First-principles data

Formula; Space group; Case; observed; Functional; Remark; Atomic volume [Å³/atom]
YPd3Al2; P6/mmm, #191; -; -; PET-OMat-S (machine-learned potential); -; 17.8
HP-bismuth trioxide; P31c, #159; (0001) biaxial strain, ε = -0.8%; unstrained Bi2O3 (P-421c): volume 16.88 Å³/atom (diffraction); PET-OMat-S (machine-learned potential); -; 16.5
HfGeN2O; I4mm; -; -; optB88-vdW+U; -; 15.5
Nb2WAl3; R-3m, #166; -; -; r2SCAN+SOC; -; 16.2
Sn3SbO4F3; R3, #146; -; -; r2SCAN+rVV10; -; 17.1
SbAs3O2S4; Cm; -; -; MACE-MPA-0+D3(BJ) (machine-learned potential); -; 19.0
Ba2HfS4; I4/mmm, #139; (001) biaxial strain, ε = -2.25%; -; r2SCAN; -; 26.7
K6O2S; P-31m; -; -; r2SCAN; -; 30.7
Cd4ZnSe5; I-4m2, #119; -; -; Stillinger-Weber (force field); -; 26.6
A15 Nb3Ir; -; (001) biaxial strain, ε = -0.5%; unstrained Nb3Ir (Pm-3n): volume 16.89 Å³/atom (diffraction); AM05; -; 16.7
rock-salt GaTe; Fm-3m; -; GaTe (C2/m): volume 29.94 Å³/atom (diffraction); rSCAN; -; 25.3
KLi2BN2; I4/mmm, #139; -; -; PET-OMAD-S+D3(BJ) (machine-learned potential); -; 11.0
Pt2TeSSe2; C2/m, #12; -; -; HSE06+D3(BJ); doubtful: it relaxed to a cell whose proportions differ from the given one's by over 8%; 20.2
LaH2I; R-3m, #166; -; -; LDA; -; 19.4
Au2In2BiSb; P-4m2, #115; (001) biaxial strain, ε = +3%; -; r2SCAN+SOC; -; 26.4
Ga7AlSe8; P3m1, #156; -; -; HSE06+D3(BJ); -; 23.6